Lu2O2Se (P-3m1): calculated and measured properties

### Lattice constant c
| source | value | notes |
|---|---|---|
| HSE06 | 6.71 Å | calculated |
| r2SCAN | 6.681 Å | calculated |
| PBEsol | 6.639 Å | calculated |
| measured | 6.674 Å | single crystal, 100 K, single-crystal X-ray diffraction |

### Lattice constant a
| source | value | notes |
|---|---|---|
| PBEsol | 3.716 Å | calculated |
| r2SCAN | 3.742 Å | calculated |
| HSE06 | 3.759 Å | calculated |
| measured | 3.741 Å | single crystal, 100 K, single-crystal X-ray diffraction |